First-principles data

When the (100) Cu1 Pr1 Sb2 surface [P4/nmm, no. 129] (film thickness 6.5 Å) is calculated with GGA-PBEsol, the mean nearest-neighbour distance is 2.814 angstrom, the slab thickness d between the centres of the outermost atoms is 4.658 angstrom and the shortest interatomic contact is 2.532 angstrom.

We ran MEAM (force field) on the (010) Co2 Cr1 surface [Cmcm, no. 63] (film thickness 6.4 Å) and found that its E_surf is 1.9 J m⁻².

When the (010) Br5 Ca4 P1 surface [C2/m, no. 12] (film thickness 8.3 Å) is calculated with r²SCAN+SOC (remark: doubtful: it includes the strain energy of another functional's geometry), the E_surf is 0.5 J m⁻².

We ran HSE12 on Ca5 Sr1 Zn6 [Cmmm, no. 65] and found that its calculated band gap is 0.0 eV.

When a neutral P vacancy (next to 3 Al and 1 In) in InAl5P2Sb4 [P1] (36-atom cell) is calculated with HSE, the calculated largest spacing between adjacent energy levels near the Fermi level is 0.392 eV and the calculated gap between the highest occupied and lowest unoccupied levels is 0.000 eV.

When Si_Ge in Fe1 Ge1 Mn1 [Pnma, no. 62] (Si doping level: 25%) is calculated with HSE, the N(E) within ~0.4 eV of EF is 0.270 states/eV per atom, the degree of spin polarisation around EF is -3.51 %, the net spin magnetisation per cell is 22.17 μB and the largest atomic spin magnetic moment is 3.597 μB.

We ran r²SCAN on V_S⁰ (site 2 of 6) in Cd2 Mg1 S3 [Cm, no. 8] (36-atom supercell, referenced to the pure elements) and found that its formation energy E_f is 3.0 eV.

When Bi2 Se3 [Cm, no. 8] is calculated with r²SCAN+D3(BJ), the bulk modulus B is 33 GPa. Measurements on Bi2 Se3 (rhombohedral tetradymite, R-3m) find a bulk modulus of 53 GPa (300 K, high-pressure powder XRD).

When the (010) Cd2 Hg1 Mg2 S5 surface [Cm, no. 8] (film thickness 8.2 Å) is calculated with HSE, the calculated lowest direct band-gap energy E_dir is 2.988 eV.

We ran GGA-PBEsol on the (001) Si1 Ti1 Zr1 surface [I4/mmm, no. 139] (film thickness 14.7 Å) and found that its N(E) within ~0.2 eV of EF is 1.145 states/eV per atom.

We ran PBE0 on BaScAuSe3 [P21/m] and found that its calculated largest spacing between adjacent energy levels near the Fermi level is 1.572 eV and its calculated gap between the highest occupied and lowest unoccupied levels is 1.572 eV.

When Au2 Rb2 Se1 Te1 [Amm2, no. 38] is calculated with DFT-LDA (remark: doubtful: it includes the strain energy of another functional's geometry), the E_f is -0.6 eV/atom.

We ran DFT-LDA on the (10-11) In4 Mg1 Ni2 surface [R-3m, no. 166] (film thickness 11.1 Å) (remark: doubtful: it includes the strain energy of another functional's geometry) and found that its E_surf is 1.0 J m⁻².

We ran r²SCAN on Se_Sn⁰ in a sheet of Se6 Sn2 Te1 (27-site supercell) and found that its calculated largest spacing between adjacent energy levels near the Fermi level is 0.811 eV and its calculated gap between the highest occupied and lowest unoccupied levels is 0.811 eV.

We ran rev-vdW-DF2 on V_Hf⁰ (next to 3 S) in Hf3 S1 Se1 Te4 [P3m1, no. 156] (36-atom supercell, referenced to the pure elements) (remark: doubtful: it includes the strain energy of another functional's geometry) and found that its formation energy E_f is 4.5 eV.

We ran r²SCAN on Ga_Si in ThSi2-type YSi₂ [I4₁/amd, no. 141] (1/36 substitution) and found that its substitution energy E_sub is -0.4 eV.

We ran revPBE0 on Ca3 O1 Si1 [Imma, no. 74] and found that its calculated largest spacing between adjacent energy levels near the Fermi level is 1.256 eV and its calculated gap between the highest occupied and lowest unoccupied levels is 1.256 eV. Experimentally, Ca3 O1 Si1 (Imma) has a band gap of 0.87 eV (powder, diffuse reflectance).

When Y8InSe4 [I4/m] is calculated with PET-OMat-S (machine-learned potential) (remark: without LO-TO splitting), the highest Γ-point phonon frequency is 226 cm-1.

When the (100) surface of Pd7Cu5 [C2/m] (3.6 Å film) is calculated with r²SCAN+SOC, the calculated band gap is 0.0 eV.

We ran LDA (VWN) on Zn_Mg in Ag1 Al1 Mg2 S4 [I-42m, no. 121] (1/10 substitution) and found that its calculated largest spacing between adjacent energy levels near the Fermi level is 2.142 eV and its calculated gap between the highest occupied and lowest unoccupied levels is 2.142 eV.

When the (100) Cs2 Pd1 S2 surface [Cmc2₁, no. 36] (film thickness 7.4 Å) is calculated with HSE, the electron affinity χ is 1.3 eV.

When Fe1 Ir3 [Pm-3m, no. 221] is calculated with HSE, the N(E) within ~0.4 eV of EF is 0.627 states/eV per atom and the degree of spin polarisation around EF is 1.75 %.

We ran PET-OMat-S (machine-learned potential) on As2 Sc3 Se1 [Immm, no. 71] (remark: without LO-TO splitting) and found that its highest Γ-point phonon frequency is 247 cm-1.

When Mo1 Pt3 Ru3 Ta1 [P-6m2, no. 187] is calculated with optB86b-vdW, the N(E) within ~0.4 eV of EF is 0.635 states/eV per atom.

We ran r²SCAN on B2 Mn1 W2 [P4/mbm, no. 127] (remark: not the ground state) and found that its cell length a is 5.805 angstrom and its lattice constant c is 3.153 angstrom. Experimentally, it has a = 5.786, c = 3.16 Å (diffraction).

When the (110) surface of Ir4CuAl5 [P4/mmm] (6.3 Å film) is calculated with rev-vdW-DF2 (remark: doubtful: it includes the strain energy of another functional's geometry), the E_surf is 2.0 J m⁻².

We ran r²SCAN on Sn_In (8-fold site) in Al1 As2 In1 [Amm2, no. 38] (1/12 substitution) and found that its substitution energy E_sub is 0.3 eV.

We ran rev-vdW-DF2 on Mo2 Se8 V1 W1 [Cm, no. 8] and found that its average distance from V to its 6 nearest neighbors is 2.488 angstrom and its average distance from Mo to its 6 nearest neighbors is 2.537 angstrom.

We ran HSE on Al1 Ta2 W1 [P4/mmm, no. 123] and found that its bulk modulus B is 212 GPa.

When Hf2 Ta1 Te6 [C2/m, no. 12] is calculated with HSE06+D3(BJ), the calculated band gap is 0.0 eV.

We ran DFT-LDA on Ag1 Bi2 Ni1 [P-3m1, no. 164] and found that its bulk modulus B is 93 GPa.

We ran DFT-LDA on Ni_Ga (site 1 of 3) in m-GaTe (1/18 substitution) (remark: doubtful: the moment doesn't fit the electron count, so bands are partly filled on this k-mesh) and found that its net spin magnetisation per cell is 0.740 μB and its largest atomic spin magnetic moment is 0.420 μB.